DFT results

Formula; Space group; System; Method; Remark; ω_max(Γ) [cm⁻¹]; expt.
TiMoRu2; P4/mmm, #123; -; DFT-PBEsol; without LO-TO splitting; 284; -
ordered In0.5Ga0.5Sb; P3m1, #156; +2% biaxial strain in the (0001) plane; PET-OMat-S+D3(BJ) (machine-learned potential); without LO-TO splitting; 196; -
MoCoAl; P31m, #157; -; MACE-MPA-0 (machine-learned potential); without LO-TO splitting; 404; -
Cd2AsBr; R3m; -; PET-OMat-S (machine-learned potential); without LO-TO splitting; 199; -
hcp thallium; -; -1% biaxial strain in the (0001) plane; DFT-PBEsol; "doubtful: the k-mesh, or the interpolation on it, may be too coarse; without LO-TO splitting"; 88; -
stishovite (silica); P42/mnm, #136; at 2 GPa; DFT-PBEsol; without LO-TO splitting; 934; SiO2 (P42/mnm) at ambient pressure: highest zone-centre phonon = 966.2 cm⁻¹ (Raman)
ZrPtS4; C2/m; +1.6% uniaxial strain along [001], other dimensions held; PET-OMAD-S+D3(BJ) (machine-learned potential); without LO-TO splitting; 350; -
ordered Hf0.5Zr0.5GeO4; Pmmm, #47; -; DFT-r2SCAN; without LO-TO splitting; 889; -
ordered WTiS1.5Se2.5; P3m1, #156; -; GFN1-xTB (tight binding); without LO-TO splitting; 403; -
L10 NiFe; P4/mmm, #123; at 10 GPa; SevenNet-l3i5 (machine-learned potential); without LO-TO splitting; 269; -
ordered W0.5Mo0.5SSe; Cm, #8; +3.6% shear strain between [010] and [001]; PBE+D3(BJ); without LO-TO splitting; 429; -
ordered GeS0.5Se0.5; -; 2D form, +2% biaxial strain in its plane; DFT-r2SCAN; "doubtful: it relaxed to a cell whose proportions differ from the given one's by over 8%; without LO-TO splitting"; 344; -
IrCo3Si4; R3, #146; -; SevenNet-l3i5 (machine-learned potential); without LO-TO splitting; 390; -
cubic BaZrO3; Pm-3m; +1.2% biaxial strain in the (110) plane; PET-MAD-S 1.6+D3(BJ) (machine-learned potential); without LO-TO splitting; 487; unstrained BaZrO3 (cubic perovskite, Pm-3m): highest zone-centre phonon = 516 cm⁻¹ (single crystal, infrared reflectivity with Kramers-Kronig analysis)
Hf3P2S3; P-62m, #189; -; SevenNet-l3i5 (machine-learned potential); without LO-TO splitting; 388; -
PbSiGe2; P-4m2, #115; -; DFT-PBEsol; without LO-TO splitting; 347; -